DFT results

| Formula | Symmetry | Case | Theory | Compression modulus [GPa] | expt. |
|---|---|---|---|---|---|
| GdNiSb | F-43m | - | PET-OMat-S (machine-learned potential) | 86 | - |
| cubic Mo₃Ni | Pm-3m, no. 221 | - | GGA-PBE | 241 | - |
| α-Ga₂O₃ | R-3c, no. 167 | - | r²SCAN | 235 | bulk modulus 220 GPa (powder, synchrotron X-ray diffraction in a diamond-anvil cell) |
| Co | Fm-3m | - | WC | 237 | bulk modulus 187 GPa (fcc) |
| Pd3Fe | Pm-3m | on the lattice of Co3Fe | GGA-PBE | 580 | Pd3Fe (atomically ordered cubic (Cu3Au type), Pm-3m): bulk modulus 188 GPa (single crystal, high-pressure single-crystal neutron diffraction) |
| Ge3As4 | P-43m | - | PET-OMat-S (machine-learned potential) | 42 | - |
| MgBr2 | R-3m | - | PET-MAD-S 1.6+D3(BJ) (machine-learned potential) | 20 | - |
| hexagonal NiPd | P6₃/mmc, no. 194 | - | EAM (force field) | 146 | - |
| orthorhombic ZrNiGeSi | Pmn2₁, no. 31 | - | PET-OMat-S (machine-learned potential) | 101 | - |
| zinc-blende TiC | F-43m | - | PET-OMat-S (machine-learned potential) | 159 | TiC (Fm-3m): bulk modulus 241 GPa (single crystal, 298 K) |
| hexagonal Ta₃VC₂ | P6₃/mmc, no. 194 | - | MACE-MPA-0 (machine-learned potential) | 257 | - |
| monoclinic YScAl₂O₆ | P2₁/c, no. 14 | - | SevenNet-l3i5 (machine-learned potential) | 134 | - |
| rhombohedral AgCrS₂ | R3m, no. 160 | - | r²SCAN | 86 | - |
| cubic CoSe | Fm-3m, no. 225 | at 3 gigapascals | SevenNet-0 (machine-learned potential) | 82 | - |
| tetragonal KLaZr₂O₆ | P4/mmm, no. 123 | - | GGA-PBE | 155 | - |
| Sc3GaN4 | P4/mmm | - | PET-OMat-S (machine-learned potential) | 190 | - |